## K2NiF4-type SRO214
DFT (PBEsol) results
volume per atom: 13.3 Å³ per atom
measured: volume = 13.60 Å³/atom (diffraction)

## indium(II) sulfide (InS) (space group C2/m, #12)
PBE+D3(BJ) results
enthalpy of formation: -0.61 eV per atom
measured: InS (Pnnm): formation enthalpy = -140.6 kJ/mol (298 K)

## Ta$_2$HfV$_2$C$_5$ (space group Immm, #71)
r2SCAN meta-GGA results
volume per atom: 10.6 Å³ per atom

## Hg$_3$MgGe$_2$Se$_8$ (space group C2, #5), biaxially strained by +1.6% in the (001) plane
PET-OMat-S (machine-learned potential) results
elastic strain energy: 2.689 meV atom⁻¹
mean in-plane normal stress in the tension-positive convention: 0.921 GPa

## ZrC$_2$ (space group I4$_1$/amd, #141)
DFT-LDA results
density of states within about 0.2 eV of the Fermi energy: 0.557 states/eV per atom

## MnFePd6 (space group P4/mmm), +1.5% biaxial strain in the (001) plane
RPBE results
density of states within about 0.2 eV of the Fermi energy: 0.700 states/eV per atom
degree of spin polarisation around E$_F$: -20.25 %
largest local magnetic moment (spin contribution): 4.041 Bohr magnetons

## AlNb$_6$SiC$_4$ (space group P-6m2, #187)
PET-MAD-S 1.6 (machine-learned potential) results
volume per atom: 13.3 Å³ per atom

## PbPdCo2O4 (space group P2/m), -1.5% uniaxial strain along [010]
DFT (PBEsol) results
density of states within about 0.2 eV of the Fermi energy: 0.309 states/eV per atom
elastic strain energy: 2.311 meV atom⁻¹
σ (uniaxial, tension positive): -4.188 GPa

## HgAg$_2$Sr (space group Cmcm, #63)
DFT (PBE) results
density of states within about 0.2 eV of the Fermi energy: 0.407 states/eV per atom

## NaLaS2 (space group R-3m), at 4.5 GPa
PBE+D3 results
bulk modulus K: 61 GPa

## B2 RuZr (space group Pm-3m, #221), biaxially strained by -2.4% in the (001) plane
r2SCAN meta-GGA results
volume per atom: 16.8 Å³ per atom
measured: unstrained RuZr (Pm-3m): volume = 17.16 Å³/atom (diffraction)

## PdCuNiSn (space group F-43m), on the lattice of AgCuNiSn
DFT (PBEsol) results
density of states within about 0.2 eV of the Fermi energy: 0.533 states/eV per atom
average v$_F$: 6.713 10⁵ m/s
largest local magnetic moment (spin contribution): 0.000 Bohr magnetons

## VFe2Al (space group Fm-3m), -3% uniaxial strain along [001]
DFT-LDA results
lowest Γ-point phonon frequency excluding acoustic modes (imaginary reported as negative): 249.3 cm⁻¹

## NiCoRuGe$_6$ (space group P3m1, #156)
SevenNet-l3i5 (machine-learned potential) results
lowest Γ-point phonon frequency excluding acoustic modes (imaginary reported as negative): 31.58 cm⁻¹

## ZrNi4In (space group F-43m)
DFT (PBE) results
density of states within about 0.2 eV of the Fermi energy: 0.839 states/eV per atom

## In$_3$P$_2$As (space group P6$_3$mc, #186)
GFN1-xTB (tight binding) results
bulk modulus K: 63 GPa

## sodium indate (NaInO$_2$) (space group R-3m, #166)
DFT (PBE) results
remark: doubtful
directionally averaged hole effective mass (harmonic mean): 1.583 mₑ

## TaOTe (space group Pmn2$_1$, #31)
DFT (PBEsol) results
crystallographic density D$_x$: 10.18 g cm⁻³
⟨d$_{NN}$⟩: 2.292 angstrom
cell parameter a: 3.546 angstrom
unit-cell edge length b: 5.339 angstrom
cell length c: 5.592 angstrom
mean bond length between the Te site and its 3 nearest neighbours: 2.857 angstrom

## 2H-WSSe
DFT (PBE) results
computed E$_g$: 0.81 eV
measured: WSSe (P3m1): optical gap = 1.9 eV (film, 1 layer, 0 K, photoluminescence)

## HfTiO4 (space group P21)
DFT (PBEsol) results
enthalpy of formation: -3.39 eV per atom
measured: HfTiO4 (orthorhombic alpha-PbO2 type, disordered, Pbcn): formation enthalpy = -2034 kJ/mol (powder, 298 K, oxide-melt solution calorimetry with tabulated oxide enthalpies)

## GaIn$_2$Sb$_3$ (space group P3m1, #156)
DFT (PBE) results
remark: without LO-TO splitting
highest phonon wavenumber at q = 0 (without LO–TO splitting): 188 cm⁻¹

## Ga$_2$InN$_3$ (space group I-4m2, #119), biaxially strained by +2% in the (001) plane
r2SCAN meta-GGA results
volume per atom: 12.9 Å³ per atom

## CoF2 (space group P42/mnm)
DFT (PBEsol) results
remark: not the ground state
largest local magnetic moment (spin contribution): 2.632 Bohr magnetons
measured: ordered moment = 2.57 μB (for Co, at a low temperature)

## cadmium dichloride (CdCl$_2$), two-dimensional structure, uniaxially strained in-plane by +3%, normal to a shortest lattice vector
DFT (PBEsol) results
computed E$_g$: 3.91 eV